Computed values

Task: estimate the DFT (PBEsol) result for kesterite Cu2ZnSnSe4 (space group I-4).
Answer: lattice constant a 5.664 Å, lattice constant c 11.33 Å, density 5.730 g/cm³, mean distance to the nearest neighbour 2.421 Å, shortest distance from Sn to its first shell of neighbours 2.591 Å and longest distance from Sn to its first shell of neighbours 2.591 Å
Measurements on it find a = 5.677, c = 11.338 Å (kesterite, X-ray diffraction) and a density of 5.671 g/cm³ (tetragonal, single crystal, grown by Bridgman method, X-ray density).

Task: estimate the DFT (PBEsol) result for tetragonal perovskite TiBaO₃.
Answer: lattice constant a 3.963 Å, lattice constant c 4.061 Å, density 6.073 g/cm³, mean distance to the nearest neighbour 2.086 Å, shortest distance from Ti to its first shell of neighbours 1.838 Å and longest distance from Ti to its first shell of neighbours 2.223 Å
Experimentally, it has a = 3.996, c = 4.029 Å (powder XRD) and a density of 6 g/cm³ (perovskite, approximate).

Q: What does DFT (PBE) give for CuNiSi₄ (space group #123) (P = 6 GPa)?
A: The lattice constant a is 3.810 Å, the lattice constant c is 5.694 Å, the density is 4.713 g/cm³, the mean distance to the nearest neighbour is 2.357 Å and the mean distance from the Cu site to its 8 nearest neighbours is 2.410 Å.

Task: estimate the DFT (PBE) result for TaTiSr₂O₆ (space group #123).
Answer: lattice constant a 4.010 Å, lattice constant c 8.033 Å, density 6.428 g/cm³ and mean distance to the nearest neighbour 2.148 Å

Q: What does DFT (r2SCAN) give for ordered Cd₀.₂₅Zn₀.₇₅S₀.₅Te₀.₅ (space group #35) (+1.5% uniaxial strain parallel to [001])?
A: The lattice constant a is 8.230 Å, the lattice constant b is 8.331 Å, the lattice constant c is 5.920 Å, the density is 5.137 g/cm³, the mean distance to the nearest neighbour is 2.473 Å and the shortest distance from S to its first shell of neighbours is 2.389 Å.

Q: What does DFT (PBE) give for CrMn₂CSi (space group #140)?
A: The lattice constant a is 5.195 Å and the lattice constant c is 7.944 Å.

Task: estimate the DFT (PBEsol) result for PtCo₃Fe₄ (space group #65) (-1% uniaxial strain parallel to [010]).
Answer: lattice constant a 6.447 Å, lattice constant b 7.619 Å, lattice constant c 3.787 Å, density 10.63 g/cm³, mean distance to the nearest neighbour 2.442 Å and shortest distance from Fe to its first shell of neighbours 2.394 Å

Q: What does PBE+U give for NiNa₆O₄ (space group #36)?
A: The lattice constant a is 7.621 Å, the lattice constant b is 13.25 Å and the lattice constant c is 5.925 Å.

Task: estimate the DFT (PBEsol) result for Fe2Co3Ni3 (space group P-4m2) (+2.25% biaxial strain in the (001) plane).
Answer: lattice constant a 3.582 Å, lattice constant c 6.697 Å, density 8.976 g/cm³, mean distance to the nearest neighbour 2.444 Å, shortest distance from Ni to its first shell of neighbours 2.445 Å and longest distance from Ni to its first shell of neighbours 2.533 Å

Q: What does DFT (PBEsol) give for Sc₂YLaO₆ (space group #123)?
A: The lattice constant a is 4.002 Å, the lattice constant c is 8.000 Å, the density is 5.362 g/cm³ and the mean distance to the nearest neighbour is 2.158 Å.

Task: estimate the PBE+D3(BJ) result for BiSbTe3 (space group R-3m) (R-3m order with 0% unlike pairs).
Answer: lattice constant a 4.330 Å, lattice constant c 60.09 Å, density 7.286 g/cm³ and mean distance to the nearest neighbour 3.071 Å

Task: estimate the DFT (PBE) result for TiNiSi-type NiMnGe (+2.4% uniaxial strain parallel to [010]).
Answer: lattice constant a 5.930 Å, lattice constant b 3.752 Å, lattice constant c 7.072 Å, density 7.863 g/cm³, mean distance to the nearest neighbour 2.396 Å and shortest distance from Mn to its first shell of neighbours 2.526 Å
In the lab, NiMnGe (Pnma) shows a = 6.041, b = 3.717, c = 7.078 Å (100 K, synchrotron powder XRD, on the paper's own axes).

Q: What does DFT (r2SCAN) give for ordered NaTa₀.₅Nb₀.₅O₃ (space group #25) (P = 6 GPa)?
A: The lattice constant a is 3.899 Å, the lattice constant b is 7.798 Å, the lattice constant c is 3.945 Å, the density is 5.755 g/cm³, the mean distance to the nearest neighbour is 2.048 Å and the shortest distance from O to its first shell of neighbours is 1.852 Å.

Q: What does DFT (PBE) give for FeNb₂C₂ (space group #127)?
A: The lattice constant a is 5.811 Å and the lattice constant c is 3.216 Å.

Task: estimate the DFT (PBE) result for ordered SnSi₂.₅Ge₂.₅C (space group #160) (+1% uniaxial strain parallel to [0001]).
Answer: lattice constant a 3.840 Å, lattice constant c 67.54 Å, density 4.419 g/cm³, mean distance to the nearest neighbour 2.283 Å, shortest distance from Si to its first shell of neighbours 1.918 Å and longest distance from Si to its first shell of neighbours 2.436 Å

Q: What does DFT (r2SCAN) give for CdZnS2 (space group Ima2) (-4.5% biaxial strain in the (100) plane)?
A: The lattice constant a is 8.336 Å, the lattice constant b is 7.644 Å, the lattice constant c is 10.73 Å, the density is 4.701 g/cm³, the mean distance to the nearest neighbour is 2.348 Å and the shortest distance from S to its first shell of neighbours is 2.281 Å.